Simulation summary

orthorhombic Ag3AuIn8 (space group Ibam) by r²SCAN → cell volume per atom 22.4 Å³ per atom
monoclinic Rh2Co (space group C2/m), +1.5% axial strain in the [010] direction by MACE-MPA-0 (machine-learned potential) → cell volume per atom 13.3 Å³ per atom
TaW7 (space group Cmmm) by GGA-PBEsol → cell volume per atom 15.9 Å³ per atom
BaNdV2O5 (space group P4/mmm) by MACE-MPA-0 (machine-learned potential) → cell volume per atom 14.1 Å³ per atom
trigonal BaAl2Mn2O8 (space group P-3) by r²SCAN → cell volume per atom 15.7 Å³ per atom
trigonal NbMoSe4 (space group P-3m1), -0.75% axial strain in the [11-20] direction by rev-vdW-DF2 → cell volume per atom 21.1 Å³ per atom
trigonal VCrMo2C2N2 (space group P-3m1) by r²SCAN → cell volume per atom 9.4 Å³ per atom
hexagonal Ta4Ni3 (space group P6/mmm) by GGA-PBEsol → cell volume per atom 14.3 Å³ per atom
rock-salt ZnTe (space group Fm-3m) by GGA-PBEsol → cell volume per atom 22.6 Å³ per atom; vs expt.: ZnTe (F-43m): volume 28.22 Å³/atom (diffraction)
orthorhombic Sc2AlSb (space group Cmcm) by r²SCAN+SOC → cell volume per atom 23.6 Å³ per atom
hexagonal VRu3 (space group P6_3/mmc) by GGA-PBEsol → cell volume per atom 13.2 Å³ per atom
ZnIn3AsTe4 (space group P1) by PET-OMAD-S (machine-learned potential) → cell volume per atom 31.7 Å³ per atom
cubic VReFe4 (space group F-43m), biaxial ε_∥ = +2%, (001) plane by vdW-DF2 (remark: doubtful) → cell volume per atom 12.8 Å³ per atom
orthorhombic Al8N2P4SbAs (space group Amm2), -2.25% axial strain in the [001] direction by r²SCAN → cell volume per atom 18.4 Å³ per atom
monoclinic Pt2GaS3 (space group Cm) by r²SCAN → cell volume per atom 19.3 Å³ per atom
MgGeO3 (space group Pbca), -1.5% biaxial strain in the (001) plane by GGA-PBEsol → cell volume per atom 11.2 Å³ per atom; vs expt.: unstrained MgGeO3 (C2/c): volume 10.88 Å³/atom (293 K, diffraction)
NaGeP (space group P63mc) by r²SCAN → cell volume per atom 21.5 Å³ per atom
orthorhombic TaVO4 (space group Pmc2_1) by GGA-PBEsol → cell volume per atom 12.0 Å³ per atom
Ti7Sb (space group I4/mmm) by PET-MAD-S 1.6 (machine-learned potential) → cell volume per atom 17.7 Å³ per atom
PbSn4Te5 (space group C2/m) by PET-OMat-S (machine-learned potential) → cell volume per atom 33.4 Å³ per atom
monoclinic Cd5Hg2STe6 (space group Cm), biaxial ε_∥ = +2.4%, (001) plane by PET-MAD-S 1.6+D3(BJ) (machine-learned potential) → cell volume per atom 33.6 Å³ per atom
monoclinic Mn7Ga2O6 (space group C2/m) by HSE → cell volume per atom 13.5 Å³ per atom
rhombohedral Ca2AuO2Cl (space group R-3m), biaxial ε_∥ = -2%, (0001) plane by DFT-LDA → cell volume per atom 17.2 Å³ per atom
cubic CaHfPb2O6 (space group F-43m) by HSE → cell volume per atom 14.2 Å³ per atom
tetragonal Pt2NiAl3 (space group P-4m2), 12 GPa by PET-OMat-S (machine-learned potential) → cell volume per atom 15.6 Å³ per atom
rock-salt HgS (space group Fm-3m) by r²SCAN+D3(BJ) → cell volume per atom 20.7 Å³ per atom; vs expt.: HgS (F-43m): volume 25.05 Å³/atom (diffraction)
trigonal Ge3Sn4 (space group P-3m1) by r²SCAN → cell volume per atom 24.7 Å³ per atom
rhombohedral In6Al2Sb3As5 (space group R3m), 4 GPa by SOGGA → cell volume per atom 27.1 Å³ per atom
C2H6Br2SSe (space group P21/c), at 0.5 GPa by HSE06+D3(BJ) → cell volume per atom 14.1 Å³ per atom; vs expt.: C2H6Br2SSe (P21/c) at ambient pressure: volume 14.88 Å³/atom (100 K, diffraction)
Pd5Sn (space group Pmmn) by HSE → cell volume per atom 15.6 Å³ per atom
trigonal Zr2TiS2Se4 (space group P3m1), biaxial ε_∥ = +1%, (0001) plane by rVV10 → cell volume per atom 24.2 Å³ per atom
rhombohedral BaCa3Pt6Cu2 (space group R3m) by r²SCAN+rVV10 → cell volume per atom 18.5 Å³ per atom